DFT results

Compound & Symmetry & Case & Method & Remark & Result & expt. \\
\hline
RuPS & P21/c & (100) surface, 5.3 Å film & HISS+SOC & - & calculated minimum direct band gap 0.834 eV & - \\
RuAsSe(001) surface & P2$_{1}$, #4 & 8.5 Å film & r²SCAN & - & WF 4.96 eV & - \\
WZ aluminium arsenide & - & - & r2SCAN+rVV10 & - & CBM effective mass 0.31 m0 & AlAs (zincblende, F-43m): electron mass = 0.35 m_e (X minimum) \\
La$_{3}$Ti$_{2}$N$_{6}$(101) surface & I4/mmm, #139 & 11.6 Å film & GGA-PBEsol & - & calculated E$_{gap}$ 0.00 eV & - \\
MgScPt(001) surface & Pnma, #62 & 16.5 Å film & GGA-PBEsol & - & DOS near E$_{F}$ (about ±0.2 eV) 0.653 states/eV per atom & - \\
Zr$_{4}$CoPd(101) surface & P4/mcc, #124 & 8.2 Å film & HSE & - & calculated E$_{gap}$ 0.00 eV & - \\
TiSnSSe3 & - & neutral S vacancy (3-fold site) in a sheet, 36-atom cell & GGA-PBEsol & doubtful & DOS near E$_{F}$ (about ±0.4 eV) 0.239 states/eV per atom & - \\
hexagonal UPt$_{3}$(0001) surface & - & 7.4 Å film & GGA-PBEsol & - & ⟨d$_{NN}$⟩ 2.818 angstrom; slab thickness between the outermost nuclei 4.869 angstrom; minimum interatomic distance 2.804 angstrom & - \\
Cu3AsS4 & Pmn21 & - & DFT-LDA & - & calculated maximum gap around the Fermi energy 1.007 eV; calculated energy gap between occupied and unoccupied states 0.041 eV & band gap = 1.24 eV \\
potassium hexafluorotechnetate(IV) & P-3, #147 & Ba replacing K, 1 in 6 & r²SCAN & - & energy of substitution -3.14 eV & - \\
HfTiNi2Ge4 & P4mm & Ta substituting for Hf, 1 in 4 & GAM & doubtful: it includes the strain energy of another functional's geometry & energy of substitution 0.72 eV & - \\
ScIn$_{3}$Cr$_{2}$O$_{12}$ & Amm2, #38 & - & GGA-PBEsol & - & volume 12.1 Å³/atom & - \\
Ta3Sn & Pm-3n & Hf substituting for Ta, 1 in 24 & HISS & - & DOS near E$_{F}$ (about ±0.4 eV) 0.714 states/eV per atom & - \\
HfMoGe(100) surface & Pnma, #62 & 10.4 Å film & HISS+SOC & - & calculated E$_{gap}$ 0.00 eV & - \\
HfTa$_{7}$C$_{8}$ & P2/m, #10 & neutral Ta vacancy defect (site 1 of 5), 32-atom cell & r²SCAN & - & DOS near E$_{F}$ (about ±0.4 eV) 0.270 states/eV per atom & - \\
Mn$_{2}$Fe$_{4}$Co & R3m, #160 & - & PET-OMat-S (machine-learned potential) & - & volume 10.9 Å³/atom & - \\
Pb$_{3}$SnS$_{4}$(010) surface & P2$_{1}$/m, #11 & 8.3 Å film & r²SCAN & - & CBM depth below vacuum 3.16 eV & - \\
C54 TiSi2 & Fddd & Li substituting for Ti, 25% Li & LDA (VWN) & - & DOS near E$_{F}$ (about ±0.4 eV) 0.387 states/eV per atom & - \\
Y$_{3}$IrAg$_{2}$(10-10) surface & P-3m1, #164 & 12.8 Å film & GGA-PBEsol & - & calculated E$_{gap}$ 0.00 eV & - \\
InCuGa$_{2}$O$_{4}$ & C2/m, #12 & neutral In vacancy defect, 32-atom cell, from the pure elements & GGA-PBEsol & - & defect formation energy 0.47 eV & - \\
CaMgIn(100) surface & Pnma, #62 & 7.7 Å film & r²SCAN & - & DOS near E$_{F}$ (about ±0.2 eV) 0.547 states/eV per atom & - \\
Cd5Zn2STe6 & P1 & neutral S interstitial, 28-atom cell, from the pure elements & SG4 & doubtful: it includes the strain energy of another functional's geometry & defect formation energy 0.70 eV & - \\
TaPd$_{3}$ & - & thin film exposing the (10-10) face, about 14 Å thick ({10-10} on the underlying hexagonal axes), with Ni for the outermost Pd & HSE & - & calculated E$_{gap}$ 0.00 eV & - \\
sodium silver thallium chloride Na2AgTlCl6 & R3 & - & DD-r2SCANH & - & calculated energy gap between occupied and unoccupied states 2.920 eV & - \\